First-principles data

According to r2SCAN+rVV10 shifted to the HSE06 gap, Ba5P4 [Cmce] has a calculated optical absorption onset relative to Eg of 0.25 eV, a photon energy hν at the 10 per micron onset of direct absorption of 2.12 eV, a direct-transition absorption coefficient α(589 nm) of 8.6 per μm and an ideal solar cell efficiency η (thickness L = 0.5 μm, direct absorption) of 22.4 %. According to r2SCAN meta-GGA, LaPd₂Si [Pnma, #62] has a L* of 76, an a* of 0.00, a CIELAB yellow-blue coordinate b* of 5 and a chroma (C*ab) of 5. According to r2SCAN+U, NaVH₃BP₂O₁₀ [C2/c, #15] has a nearest-neighbour H–O distance of 0.97 Å, a nearest-neighbour B–O distance of 1.46 Å, a nearest-neighbour P–O distance of 1.52 Å, a nearest-neighbour V–O distance of 1.98 Å and a nearest-neighbour Na–O distance of 2.48 Å. According to r2SCAN+rVV10, Ba2N2S [C2/c] has a magnetic moment per atom of 0.00 μB/atom. At the HSE06 hybrid DFT level, USbS₄ [P2/m, #10] shows a calculated band-gap energy of 1.59 eV. According to r2SCAN meta-GGA, YVPt₂Sn₂ [Pmn2₁, #31] has an energy above hull (E_hull) of 37 meV atom⁻¹, a cohesive energy per atom of 5.25 eV atom⁻¹, a ρ of 9.98 g/cm3 and a formation energy per atom including spin-orbit coupling of -0.797 eV atom⁻¹. At the r2SCAN+rVV10 level, C₁₀H₄N₄S₂ [P2₁/c, #14] shows a volume of 11.2 Å³/atom. According to r2SCAN meta-GGA, YOs2Si2 [I4/mmm] has a density of states at the Fermi energy of 0.52 per eV per atom. According to r2SCAN meta-GGA, HfFe₃P₂ [C2/m, #12] has a magnetic moment per atom of 0.06 μB/atom. According to r2SCAN meta-GGA, Ti₆NbMn₂ [C2/m, #12] has a volume of 15.5 Å³/atom. According to r2SCAN+U, Sr₃NiPtO₆ [R3̄c, #167] has a mean atoms-in-molecules (AIM) basin volume for Sr of 15.9 Å³, a mean atoms-in-molecules (AIM) basin volume for Ni of 10.8 Å³, a mean atoms-in-molecules (AIM) basin volume for Pt of 11.8 Å³ and a mean atoms-in-molecules (AIM) basin volume for O of 13.1 Å³. At the r2SCAN meta-GGA level, the 119Sn Mössbauer spectrum of MgRh₄Sn₆ [I4̄2m, #121] shows a ⟨δ⟩ relative to CaSnO₃ or SnO₂ of 1.91 mm/s. According to r2SCAN meta-GGA, CrP₄ (chromium tetraphosphide) [Cc, #9] has a G of 89.0 GPa, a Young's modulus of 204 GPa, a Poisson's ratio ν of 0.15, a ρ of 3.72 g/cm3, a bulk modulus of 92.3 GPa and a universal anisotropy factor AU of 0.83. Experiment gives CrP4 (C2/c) a bulk modulus of 132.3 GPa (powder, X-ray diffraction in a diamond anvil cell). At the r2SCAN meta-GGA level, Zr₄Zn₃Al [P4/mmm, #123] (remark: metallic, and in good metals electrons carry most of the heat) shows a B/G of 2.77, a speed of sound (longitudinal) of 4.96 km s⁻¹, a vt of 2.45 km s⁻¹, a vm of 2.75 km s⁻¹, a TD of 310 K and a lower limit of lattice thermal conductivity of 0.78 W/(m K). According to r2SCAN meta-GGA, Y₃Si₂S₈At [C2/c, #15] has an average Y Bader charge of 2.06 e, an average Si Bader charge of 2.73 e, an average S Bader charge of -1.39 e and an average At Bader charge of -0.53 e. According to r2SCAN meta-GGA, W₂CrRh₉ [P4/mmm, #123] has a volume of 14.0 Å³/atom.